In the lab, unstrained Ni2MnSn (Fm-3m) shows a volume of 13.85 Å³/atom (diffraction). Heusler Ni2MnSn (No. 225) ((111) plane strained biaxially by -0.8%) was studied in MACE-MPA-0 (machine-learned potential), where its volume equals 13.8 Å³ per atom.

Within PBEsol, trigonal WMoSeTe3 (No. 156) (at p = 2 GPa) is found to have a computed band gap of 0.48 eV.

trigonal Mo4SSe7 (No. 156) was studied in PBE+D3(BJ), where its density equals 6.917 g/cm³, its mean distance to the nearest neighbour equals 2.506 Å, its lattice constant a equals 3.259 Å, its lattice constant c equals 25.28 Å and its mean distance from the Mo site to its 6 nearest neighbours equals 2.510 Å.

Li2PtC2 (P-3m1) was studied in PBEsol (remark: doubtful), where its density of states within about 0.2 eV of the Fermi level equals 0.023 states/eV per atom.

Within PBEsol, hexagonal Ta3Co3Ge2Si (No. 174) is found to have a volume of 13.5 Å³ per atom.

orthorhombic Mn2Fe3 (No. 69) (under uniaxial strain of -1.2% in the [010] direction) was studied in MEAM (force field), where its energy relative to the unstrained cell equals 1.006 meV/atom and its uniaxial stress, positive in tension equals -2.237 GPa.

Within PBEsol, tetragonal MoCoNi (No. 107) is found to have a density of states within about 0.2 eV of the Fermi level of 1.171 states/eV per atom, a mean Fermi velocity of 2.848 10⁵ m/s, a spin polarisation near the Fermi level of -24.69 % and a largest spin moment on one atom of 0.782 μB.

When unstrained Na2CO3 (C2/m) is measured, the volume is 11.52 Å³/atom (diffraction). Within LDA, monoclinic sodium carbonate ((001) plane strained biaxially by -2.4%) is found to have a volume of 10.4 Å³ per atom.